compound & symmetry & system & method & remark & result & measured \\
\hline
ZrPCl & P3m1, trigonal & freestanding sheet, 3-layer & LDA & doubtful & CBM depth below vacuum 3.91 eV & - \\
ordered Hf$_{0.25}$Ti$_{0.75}$N & Cmmm, orthorhombic & - & MS2 & - & near-Fermi-level density of states (DOS, window half-width ≈ 0.4 eV) 0.402 states/eV per atom & - \\
ordered Sn$_{1.5}$Si$_{0.5}$GeC & P3m1, trigonal & - & PET-OMat-S (machine-learned potential) & - & E$_f$ 0.50 eV atom⁻¹ & - \\
ordered In$_{0.5}$Ga$_{0.5}$As$_{0.25}$P$_{0.25}$Sb$_{0.5}$ & Cm, monoclinic & - & PBE+D3 & - & near-Fermi-level density of states (DOS, window half-width ≈ 0.4 eV) 0.090 states/eV per atom & - \\
ScB$_7$N$_8$ & Cm, monoclinic & neutral nitrogen vacancy defect (VN) (site 7 of 8), 48 atoms/cell & PBE & - & largest local magnetic moment (spin contribution) 0.286 μB & - \\
HgCd2S2Se & P3m1 & (11-20) surface, 8.4 Å film & PBEsol & - & IP 5.72 eV & - \\
Al & - & - & PET-OMat-S (machine-learned potential) & - & Voigt–Reuss–Hill shear modulus 26.90 GPa; VRH-averaged elastic modulus E 72.20 GPa; single-crystal elastic constant C11 104.9 GPa; single-crystal elastic constant C12 61.80 GPa; single-crystal elastic constant C44 31.21 GPa; Poisson's ratio from the Hill-averaged bulk and shear moduli 0.342 & shear modulus = 26.1 GPa (293 K), Young's modulus = 72 GPa (fcc, 293 K), C11 = 107 GPa (face-centred cubic, literature experiment), C12 = 62.2 GPa (cubic, single crystal), C44 = 28.5 GPa (cubic, single crystal, 298 K), Poisson's ratio = 0.35 (fcc) \\
Sc2InGaO6 & P-3m1 & (10-10) surface, 5.8 Å film & HSE06 & - & IP 6.87 eV & - \\
MoP$_2$ & C2/m, monoclinic & (100) face, 7.4 Å thin film & LDA & doubtful: it includes the strain energy of another functional's geometry & surface energy per unit area 1.92 J/m^2 & - \\
PtCu$_5$ & P$\bar{3}$m1, trigonal & (10$\bar{1}$0) face, 4.5 Å thin film & r²SCAN & - & E$_{vac}$ − E$_F$ 4.71 eV & - \\
Pt$_2$InAs & Pmn2$_1$, orthorhombic & (100) face, 5.5 Å thin film & r2SCAN+rVV10 & - & E$_{vac}$ − E$_F$ 4.81 eV & - \\
zinc-blende GaP & F-43m & (110) surface, 9.6 Å film & PBE+D3(BJ) & - & surface energy per unit area 1.02 J/m^2 & surface energy = 1.9 J/m² (zinc-blende, (110) face) \\
CuAu-type NaBi & - & (110) face, 12.0 Å thin film & PBEsol & - & surface energy per unit area 0.36 J/m^2 & - \\
Ag$_4$LiZn$_3$ & Im$\bar{3}$m, cubic & - & PBE+D3(BJ) & doubtful: it includes the strain energy of another functional's geometry & formation energy referenced to the Pm$\bar{3}$m phases of AgZn and AgLi -30.97 meV per atom & - \\
ordered TaAs$_{0.5}$P$_{0.5}$ & Imm2, orthorhombic & (100) face, 10.1 Å thin film & PBE & - & surface energy per unit area 2.36 J/m^2 & - \\
MnFeP$_2$Te$_6$ & - & freestanding sheet & PBE & - & near-Fermi-level density of states (DOS, window half-width ≈ 0.4 eV) 0.625 states/eV per atom; largest local magnetic moment (spin contribution) 2.957 μB & - \\